Computed values

vdW-DF gives Li(i)⁰ in lanthanum chromium oxide (R-3c) (30-site supercell) (remark: doubtful) a total spin magnetic moment of the cell of 0.149 μ_B and a maximum site-projected spin moment of 2.746 μ_B.
DFT-PBEsol predicts that the (110) surface of Pb4SnSe5 (I4/mmm) (6.1 Å film) has a valence band maximum below the vacuum level of 4.17 eV.
DFT-PBEsol predicts that a CoHfNiSi$_{2}$(100) slab (I$\bar{4}$m2) (3.7 Å film) has an average distance from each atom to its closest neighbor of 2.241 Å, a film thickness t from the outermost nuclear positions of 2.996 Å and a shortest nearest-neighbor distance of 2.190 Å.
DFT-PBE gives an AuPt$_{3}$(111) slab (Pm$\bar{3}$m) (4.6 Å film) (remark: doubtful) a near-Fermi-level density of states (DOS, window half-width ≈ 0.2 eV) of 1.523 states/eV per atom.
HSE06@PBE gives the (110) face of orthorhombic tridymite (O$_{2}$Si) (C222$_{1}$) (13.2 Å film) a valence band maximum below the vacuum level of 7.85 eV. Measurements on O2Si (amorphous) find an ionisation energy of 9.4 eV.
DFT-r2SCAN gives GePd$_{3}$PtSi$_{3}$ (Cc) a ρ of 9.160 g/cm³, an average distance from each atom to its closest neighbor of 2.441 Å, a cell length a of 7.074 Å, a unit-cell parameter b of 12.21 Å, a cell length c of 5.633 Å and a β (conventional cell) of 90.22 deg.
SevenNet-0 (machine-learned potential) predicts that a neutral Nb monovacancy in Mo$_{3}$NbW$_{3}$ (R3m) (28-atom cell, from the pure elements) has an E$_{f}$ of 3.02 eV.
PBE+D3 predicts that the (11-20) surface of GaAlP2 (R3m) (7.8 Å film) (remark: doubtful: it includes the strain energy of another functional's geometry) has a surface energy σ of 1.03 J/m2.
PET-OMat-S+D3(BJ) (machine-learned potential) gives Al$_{2}$AsInSb$_{2}$ (Cm) an atomic volume of 28.6 Å³ per atom.
DFT-PBEsol predicts that the (110) face of rutile (O$_{2}$Ti) (9.6 Å film) has a valence band maximum below the vacuum level of 7.42 eV. Experiment gives the (110) surface of O2Ti (P42/mnm) an ionisation energy of 7.67 eV (single crystal, (110) face, UPS work function plus XPS valence-band edge).
r2SCAN+D3(BJ) predicts that substitutional H on the O site (4-fold site) in ordered Na$_{0.5}$Li$_{0.5}$NbO$_{3}$ (R3) (1 in 24) has a calculated largest energy gap near the Fermi level of 3.266 eV and a calculated HOMO-LUMO gap of 0.000 eV.
SCAN predicts that a FeGa$_{3}$(001) slab (P4$_{2}$/mnm) (16.2 Å film) (remark: doubtful: the cells may be in different spin or electronic states, so their differences needn't come from the stated change) has a net spin moment of 0.20 μB per atom.